DFT results

Crystal, System, experiment, Theory, Remark, Hole mass (harmonic mean over directions) [m_e], Largest spin moment on one atom [μB], Energy relative to the unstrained cell [meV/atom], "Uniaxial stress, positive in tension [GPa]"
orthorhombic yttrium chromite, "ε_[100] = +0.8%, uniaxial", "unstrained YCrO3 (orthorhombic perovskite, Pnma): ordered moment = 2.45 μB (for Cr, 12 K, neutron powder diffraction)", r2SCAN, not the ground state, 2.664, 2.826, 0.489, 1.962